DFT results

Within r2SCAN, the (210) surface of CaGa2As2 (space group P2/m) is found to have an E_vac − E_VBM of 4.0 eV.
VAcO4(100) (space group I4_1/amd) was studied in r²SCAN+rVV10, where its E_vac − E_VBM equals 7.0 eV.
SnCdNa2S4(100) (space group I-4) was studied in r²SCAN+rVV10, where its E_vac − E_VBM equals 6.3 eV.
Within r2SCAN, BeCd4S5(210) (space group I-4) is found to have an E_vac − E_VBM of 6.3 eV.
Within r²SCAN+U, ScMgBaF7(10-2) (space group P2_1/c) is found to have an E_vac − E_VBM of 8.9 eV.
Within r²SCAN+rVV10, HfGeTe3(001) (space group Pnma) is found to have an E_vac − E_VBM of 4.8 eV.
Within r2SCAN, Zn3La3Ge2SbO14(10-10) (space group P321) is found to have an E_vac − E_VBM of 6.0 eV.
Ba3SbBO3(11-28) (space group P6_3/mmc) was studied in r²SCAN+rVV10, where its E_vac − E_VBM equals 2.9 eV.
AlCdSbTe(010) (space group Pmn2_1) was studied in r²SCAN+rVV10, where its E_vac − E_VBM equals 5.0 eV.
Within r2SCAN, GaScO3(0001) (space group R-3) is found to have an E_vac − E_VBM of 7.0 eV.
BaSb2B2O7(0001) (space group R32) was studied in r2SCAN, where its E_vac − E_VBM equals 5.9 eV.
Within r2SCAN, ZnY2BaO5(011) (space group Pnma) is found to have an E_vac − E_VBM of 4.6 eV.
In3S4(111) (space group Fd-3m) was studied in r2SCAN, where its E_vac − E_VBM equals 5.5 eV.
AlZnSbTe(010) (space group Pmn2_1) was studied in r2SCAN, where its E_vac − E_VBM equals 5.0 eV.
Within r²SCAN+rVV10, Pd2Se3(001) (space group Pmmn) is found to have an E_vac − E_VBM of 4.9 eV.
MgSrBaP2(130) (space group Cmc2_1) was studied in r²SCAN+rVV10, where its E_vac − E_VBM equals 3.1 eV.
Within r2SCAN, CaNb2O21P6(110) (space group C2/m) is found to have an E_vac − E_VBM of 8.4 eV.
Within r²SCAN+rVV10, InZnAsTe(102) (space group I2_12_12_1) is found to have an E_vac − E_VBM of 5.2 eV.
The (100) surface of Lu2ZnSe4 (space group Fd-3m) was studied in r2SCAN, where its E_vac − E_VBM equals 5.7 eV.
Zn2Ge3O8(100) (space group P4_332) was studied in r2SCAN, where its E_vac − E_VBM equals 6.8 eV.
Within r²SCAN+rVV10, the (001) surface of Ba3AlSb3 (space group Cmce) is found to have an E_vac − E_VBM of 3.3 eV.
cotunnite-type SrH2(102) was studied in r²SCAN+rVV10, where its E_vac − E_VBM equals 5.1 eV.
Ca4P2O(001) (space group I4/mmm) was studied in r²SCAN+rVV10, where its E_vac − E_VBM equals 3.5 eV.
Within r²SCAN+D4, alpha-GeSe(100) (space group Pnma) is found to have an E_vac − E_VBM of 5.0 eV. Measurements on it find an ionisation energy of 5.12 eV (orthorhombic layered, (100) face, UPS).
Within r2SCAN, CdRa3O4(0001) (space group R-3c) is found to have an E_vac − E_VBM of 3.0 eV.
CrGaNiO4(001) (space group P4_122) was studied in r²SCAN+U, where its E_vac − E_VBM equals 5.0 eV.
Within r2SCAN, Co5Ba5O14(0001) (space group P-3m1) is found to have an E_vac − E_VBM of 4.6 eV.
The (100) surface of Na2WO4 (space group Fd-3m) was studied in r2SCAN, where its E_vac − E_VBM equals 6.7 eV.
In3Bi2S7(100) (space group Cmc2_1) was studied in r²SCAN+rVV10, where its E_vac − E_VBM equals 5.6 eV.
VIn3O7(101) (space group Cmcm) was studied in r2SCAN, where its E_vac − E_VBM equals 7.2 eV.
Within r²SCAN+rVV10, the (001) surface of Ba3NbAs3O (space group Pnma) is found to have an E_vac − E_VBM of 3.4 eV.
ScGd3O6(110) (space group Cmc2_1) was studied in r²SCAN+rVV10, where its E_vac − E_VBM equals 5.3 eV.